Simulation summary

Crystal, Symmetry, System, Functional, Remark, Result, experiment
Al3GaN2As2, "Cmm2, #35", -, HISS, -, calculated energy gap 0.0 eV, -
lutetium aluminum chloride (LuAlCl6), "C2, #5", -, HSE06+D3, -, "ρ 3.235 g cm⁻³; mean NN distance 2.364 Å; unit-cell edge length a 6.372 Å; b lattice parameter 11.04 Å; c-axis lattice parameter 6.414 Å; ∠(a, c) of the conventional cell 109.3 deg", -
rhombohedral nickel carbide, -, -1% uniaxial strain along [11-20], BEEF-vdW, -, mean atomic volume 10 A^3/atom, -
PbVO2H, P4/mmm, -, GGA-PBEsol, not the ground state; doubtful, lowest ω_opt(Γ) (< 0 if imaginary) 63.77 1/cm, -
body-centered cubic niobium, -, -, PET-OMAD-S (machine-learned potential), -, mean atomic volume 18 A^3/atom, volume 18.07 Å³/atom (diffraction)
magnesium cadmium selenide (MgCdSe2), "P-4m2, #115", -1.5% biaxial strain in the (100) plane, GGA-PBEsol, without LO-TO splitting, highest phonon wavenumber at q = 0 (without LO–TO splitting) 309 1/cm, -
intermetallic CsNa2Bi, "Pmmn, #59", -0.5% uniaxial strain along [010], HSE, -, unit-cell edge length a 5.513 Å; b lattice parameter 7.615 Å; c-axis lattice parameter 7.882 Å; ρ 3.893 g cm⁻³; mean NN distance 3.448 Å; minimum distance from Na to its nearest neighbors 3.231 Å, -
barium strontium mercury arsenide (BaSrHgAs2), "Cmc2_1, #36", -, GGA-PBEsol, -, E_f -1.0 eV per atom, -
Bi2Se2IBr, Pm, +1.6% uniaxial strain along [001], MACE-MPA-0+D3(BJ) (machine-learned potential), without LO-TO splitting, highest phonon wavenumber at q = 0 (without LO–TO splitting) 175 1/cm, -
InAlSTe, Pm, +0.5% biaxial strain in the (001) plane, r2SCAN0, -, calculated energy gap 2.0 eV, -
ZnSiN2, I-42d, -, HSE, -, calculated energy gap 4.6 eV, -
titanium silver boride (Ti2AgB2), "Cmmm, #65", -, GGA-PBEsol, -, E_f -0.6 eV per atom, -